Computed values

[HSE06@PBE] GeSi5 (P3m1), +2% uniaxial strain along [0001], other dimensions held: calculated band gap Eg = 1.08 eV
[LDA] rhombohedral B₅P₃As₂ (R3m, No. 160), [0001] axis strained uniaxially by -3%: calculated band gap Eg = 0.93 eV
[GFN1-xTB (tight binding)] ZrTi3O8 (P2), +1.6% uniaxial strain along [001], other dimensions held: calculated band gap Eg = 1.87 eV
[r2SCAN] cubic Mg₄SnSiO₈ (F4̄3m, No. 216), biaxially strained by -1.5% in the (001) plane: calculated band gap Eg = 3.76 eV
[PBE+U] MgZnGa4O8 (F-43m), on the lattice of MgZnAl4O8: calculated band gap Eg = 3.54 eV; vs experiment: unstrained MgZnGa4O8 (alloy, Fd-3m): band gap 4.75 eV (optical absorption)
[HSE06@PBE] orthorhombic ordered PbS₀.₅Se₀.₅ (Imma, No. 74): calculated band gap Eg = 0.47 eV; vs experiment: PbS0.5Se0.5 (alloy, Fm-3m): band gap 0.33 eV (300 K)
[PBEsol] orthorhombic Nb₃VS₈ (Pmm2, No. 25): calculated band gap Eg = 0.00 eV
[AM05] tetragonal InGaAl₂N₄ (P4̄m2, No. 115): calculated band gap Eg = 1.84 eV